Calculations on Ge3Sn (P3m1, No. 156) with DFT-PBEsol yield a volume of 25.7 Å³ per atom.

Calculations on RhTi8 (I4/mmm, No. 139) with DFT-PBEsol yield a volume of 15.8 Å³ per atom.

With DFT-r2SCAN, we obtain for Ga4Al2PSb5 (R3) a volume of 27.5 Å³ per atom.

Calculations on GaMoRh6 (P4/mmm, No. 123) with DFT-HSE06 yield a volume of 13.7 Å³ per atom.

Calculations on FeNi5 (P4/mmm) with DFT-PBEsol yield a volume of 10.5 Å³ per atom.

Calculations on HfO2 (Pbcn) (-0.75% uniaxial strain along [001]) with DFT-PBEsol yield a volume of 12.1 Å³ per atom. In the lab, unstrained HfO2 (P21/c) shows a volume of 11.53 Å³/atom (diffraction).

Calculations on CsTe5TiU (Pmma, No. 51) (+1.6% biaxial strain in the (001) plane) with DFT-PBEsol yield a volume of 32.7 Å³ per atom.

With rev-vdW-DF2, we obtain for Al2B5N4As3 (R3m) a volume of 10.8 Å³ per atom.

With HSE03, we obtain for Ta2IrAl5 (C2/m) a volume of 15.8 Å³ per atom.

Calculations on Co2Ga2Sr (Fddd, No. 70) with PET-OMat-S (machine-learned potential) yield a volume of 18.8 Å³ per atom.

With r²SCAN+rVV10, we obtain for LaCuO3 (Pm-3m) a volume of 11.3 Å³ per atom. In the lab, LaCuO3 (P4/mmm) shows a volume of 11.59 Å³/atom (diffraction).

Calculations on GaNaTe2 (P-4m2, No. 115) (+0.5% biaxial strain in the (001) plane) with DFT-HSE06 yield a volume of 34.5 Å³ per atom.

With DFT-PBEsol, we obtain for GaS (P63/mmc, No. 194) (started as wurtzite) (remark: doubtful) a volume of 21.0 Å³ per atom.

With PET-OMat-S (machine-learned potential), we obtain for Cu2Rb2S4Ti (P42/mcm, No. 132) (-0.5% biaxial strain in the (001) plane) a volume of 23.4 Å³ per atom. When unstrained Cu2Rb2S4Ti (P42/mcm) is measured, the volume is 22.95 Å³/atom (153 K, diffraction).

With rMS-RPBEl, we obtain for cubic SrVO3 (Pm-3m) a volume of 11.6 Å³ per atom. When it is measured, the volume is 11.33 Å³/atom (diffraction).

With PET-MAD-S 1.6 (machine-learned potential), we obtain for Ir2O8RuW (Cmm2, No. 35) (+1% uniaxial strain along [100]) a volume of 10.9 Å³ per atom.

With DFT-PBEsol, we obtain for Hg2Mg2S7Zn3 (Cm, No. 8) a volume of 21.8 Å³ per atom.

With DFT-PBEsol, we obtain for CCr4Cu2N (Pmm2, No. 25) (-0.75% uniaxial strain along [001]) a volume of 10.1 Å³ per atom.

Calculations on AgAuBa2In (Pmmm, No. 47) with PET-MAD-S 1.6 (machine-learned potential) yield a volume of 31.3 Å³ per atom.

With CHGNet 0.3.0 (machine-learned potential), we obtain for In3Ni4SbSn2 (P3m1, No. 156) (-1.2% biaxial strain in the (0001) plane) a volume of 18.9 Å³ per atom.

Calculations on Cr2NiAu (P4/mmm) (+1.2% uniaxial strain along [110]) with DFT-PBEsol yield a volume of 12.9 Å³ per atom.

Calculations on Co3V (P63/mmc, No. 194) (-3% biaxial strain in the (10-10) plane) with MEAM (force field) yield a volume of 10.9 Å³ per atom. When unstrained Co3V (P6/mmm) is measured, the volume is 11.21 Å³/atom (diffraction).

With DFT-PBEsol, we obtain for AlAsGaP (Cm, No. 8) a volume of 21.5 Å³ per atom.

Calculations on TiW7 (P4/mmm, No. 123) with DFT-PBEsol yield a volume of 15.6 Å³ per atom.

Calculations on F6Re (R-3, No. 148) (at 1 GPa) with r²SCAN+D3(BJ) yield a volume of 13.1 Å³ per atom.

With DFT-r2SCAN, we obtain for CoNbRuTi (F-43m, No. 216) (remark: not the ground state) a volume of 14.7 Å³ per atom.

Calculations on Pb2SSe (P4/mmm, No. 123) (-1.5% biaxial strain in the (001) plane) with DFT-PBEsol yield a volume of 26.4 Å³ per atom.

Calculations on Ag2GaLa4Zn (R-3m, No. 166) with DFT-r2SCAN yield a volume of 27.4 Å³ per atom.

Calculations on Co8InZr3 (P3m1, No. 156) (spins ferromagnetic) with DFT-r2SCAN yield a volume of 13.9 Å³ per atom.

With PET-OMat-S (machine-learned potential), we obtain for BiCuFe (P4/nmm, No. 129) (-0.8% uniaxial strain along [001]) a volume of 17.8 Å³ per atom.

With DFT-r2SCAN, we obtain for CaO6SnTi2 (P4mm, No. 99) a volume of 12.7 Å³ per atom.

With HISS, we obtain for LaNi4Sb2 (R-3m, No. 166) a volume of 17.3 Å³ per atom.